Computed values

Compound & Symmetry & Theory & Volume per atom [Å3/atom] & experiment \\
\hline
β-plumbous oxide & Pbcm & r2SCAN+rVV10 & 19.2 & volume 19.22 Å³/atom (diffraction) \\
Er$_2$Al$_3$N$_5$ & Pmn2$_1$ & r²SCAN & 11.6 & - \\
La$_3$V$_4$Fe$_3$ & P4/nmm & r²SCAN & 21.5 & - \\
MgAl$_2$SiO$_6$ & R$\bar{3}$ & r²SCAN & 8.7 & - \\
Ti$_2$Fe$_2$RhSn & P$\bar{3}$m1 & r²SCAN & 14.3 & - \\
Pd$_2$S & P4$_1$2$_1$2 & r2SCAN+rVV10 & 15.8 & - \\
BaNiInO$_4$ & P2$_1$/c & r2SCAN+U & 12.8 & - \\
Sc2HfN & C2/m & r²SCAN & 17.4 & - \\
Mn$_2$BN & P6$_3$/mmc & r²SCAN & 9.3 & - \\
In2VO5 & Pna21 & r2SCAN+U & 11.7 & In2VO5 (Pnma): volume 11.62 Å³/atom (diffraction) \\
KCu$_2$O$_2$ & Cmcm & r2SCAN+U & 14.2 & - \\
Pt$_4$Si & P2$_1$/m & r²SCAN & 15.8 & - \\